Simulation summary

rock-salt AgCl (-0.75% uniaxial strain along [110]) was studied in PBEsol, where its electron effective mass equals 0.25 electron masses. As measured, unstrained AgCl (Fm-3m) has an electron mass of 0.431 m_e (polaron mass, cyclotron resonance). Within PBEsol, ordered Cd0.5Hg0.5S0.25Te0.75 [Pm, no. 6] (+1.2% biaxial strain in the (100) plane) is found to have an energy relative to the unstrained cell of 1.132 meV/atom and a mean in-plane stress, positive in tension of 0.454 GPa. CaY [Pm-3m, no. 221] (-3% uniaxial strain along [110], other dimensions held) was studied in vdW-DF-cx, where its density of states within about 0.2 eV of the Fermi level equals 1.542 states/eV per atom, its mean Fermi velocity equals 2.483 10⁵ m/s, its energy relative to the unstrained cell equals 5.542 meV/atom and its uniaxial stress, positive in tension equals -1.862 GPa. α-Sn was studied in LDA (remark: without LO-TO splitting), where its highest zone-center phonon equals 187 cm⁻¹. Measurements on Sn (alpha-Sn, diamond structure, Fd-3m) find a highest zone-centre phonon of 197 cm⁻¹ (film, Raman spectroscopy). Within MEAM (force field), CoAl7 [Pmmm, no. 47] (+0.5% biaxial strain in the (001) plane) is found to have a volume of 15.3 Å³ per atom. WNiSi2 [P4/mmm, no. 123] was studied in PBE (remark: doubtful: it includes the strain energy of another functional's geometry), where its formation energy equals -0.11 eV per atom. Within EAM (force field), ordered W0.5Mo0.5Co3 [P-6m2, no. 187] (-2% uniaxial strain along [11-20]) is found to have an energy relative to the unstrained cell of -29.04 meV/atom and a uniaxial stress, positive in tension of 7.487 GPa. defect chalcopyrite HgGa2S4 [I-4] was studied in PBEsol, where its volume equals 22.2 Å³ per atom. In the lab, it shows a volume of 22.21 Å³/atom (diffraction). Within PBE, In3O4Br [P4/mmm] is found to have a volume of 16.9 Å³ per atom. cubic perovskite BaNbO3 [Pm-3m] was studied in SCAN, where its density of states within about 0.2 eV of the Fermi level equals 0.261 states/eV per atom. Within PBEsol, an atomically thin sheet of WVSe2Te2 (+1.5% uniaxial strain along a shortest lattice vector) (remark: doubtful) is found to have a work function of 4.72 eV. Within rev-vdW-DF2, ordered WSe0.5Te1.5 [P3m1, no. 156] is found to have a volume of 24.3 Å³ per atom. Cs2MnSnTe4 [Fddd, no. 70] was studied in BLYP, where its hole mass (harmonic mean over directions) equals 0.348 m_e and its largest spin moment on one atom equals 4.563 μB. Within GFN1-xTB (tight binding), ordered Ge0.625Si0.375 [Pmm2, no. 25] (-1.5% uniaxial strain along [100]) is found to have an energy relative to the unstrained cell of 1.725 meV/atom and a uniaxial stress, positive in tension of -1.601 GPa. Within MACE-MPA-0 (machine-learned potential), Ni3SnBi [P-6m2, no. 187] is found to have a formation energy of 0.01 eV per atom. marcasite-type RuSb2 (+1% biaxial strain in the (001) plane) was studied in PBEsol (remark: without LO-TO splitting), where its highest zone-center phonon equals 238 cm⁻¹. Within LDA, In3NSb2 [Immm] (at 4.5 GPa) is found to have a volume of 20.7 Å³ per atom. Within WC, Ti2PtPdSi4 [Pm, no. 6] (-1.2% biaxial strain in the (100) plane) is found to have a density of states within about 0.2 eV of the Fermi level of 0.338 states/eV per atom, an energy relative to the unstrained cell of 2.523 meV/atom and a mean in-plane stress, positive in tension of -2.028 GPa. La [Im-3m, no. 229] was studied in PBEsol, where its volume equals 35.0 Å³ per atom. Measurements on La (Fm-3m) find a volume of 37.03 Å³/atom (diffraction). Ba3Ti2SnO9 [Cmmm, no. 65] (at 5 GPa) was studied in PBE (remark: doubtful), where its hole mass (harmonic mean over directions) equals 1.205 m_e. Within MACE-MPA-0 (machine-learned potential), ordered Mg0.5Cd0.5SnO2 [Pm, no. 6] is found to have a volume of 17.0 Å³ per atom. Within GFN1-xTB (tight binding), Si8C3Ge5 [Cm] (+2.4% biaxial strain in the (001) plane) is found to have a volume of 19.0 Å³ per atom. PdPtS2 [P-3m1, no. 164] was studied in MACE-MPA-0 (machine-learned potential), where its volume equals 16.9 Å³ per atom. Within PBEsol, rock-salt PbTe [Fm-3m] is found to have a density of 8.368 g/cm³, a mean distance to the nearest neighbour of 3.215 Å, a lattice constant a of 6.429 Å and a mean distance from the Pb site to its 6 nearest neighbours of 3.215 Å. In the lab, PbTe (Fm-3m) shows a density of 8242 kg/m³ (cubic, 300 K) and a = 6.46 Å (single crystal, 300 K). Zn2SnGeO6 [R3] was studied in MACE-MPA-0 (machine-learned potential), where its formation energy equals -1.67 eV per atom. An atomically thin sheet of CaCl2 was studied in r2SCAN+D3(BJ), where its ionization energy equals 8.58 eV. Within RPBE, Pt3PdGe4 [Pm, no. 6] (+2% uniaxial strain along [010]) is found to have a calculated band gap of 0.00 eV. Within rev-vdW-DF2, MnTiO2Br2 [Pmm2, no. 25] (+1% uniaxial strain along [100]) is found to have a volume of 18.7 Å³ per atom. Within PBEsol, Al4HfZrC5 [R3m, no. 160] is found to have a formation energy of -0.43 eV per atom. Within PBEsol, NbMo [Cmmm] is found to have a density of states within about 0.2 eV of the Fermi level of 0.604 states/eV per atom, a mean Fermi velocity of 7.919 10⁵ m/s, a shear modulus (Hill average) of 81.13 GPa, a Young's modulus (Hill average) of 218.0 GPa, an energy relative to the R-3m structure of -352.4 meV/atom and a Poisson's ratio (Hill average) of 0.343. Ca3CTe [Pm-3m, no. 221] (-2.25% uniaxial strain along [001], other dimensions held) was studied in PBEsol, where its calculated band gap equals 0.00 eV. Within revPBE, an atomically thin sheet of ZrPtS2Se2 (+1.5% uniaxial strain in its plane, at right angles to a shortest lattice vector) is found to have an electron effective mass of 0.49 electron masses.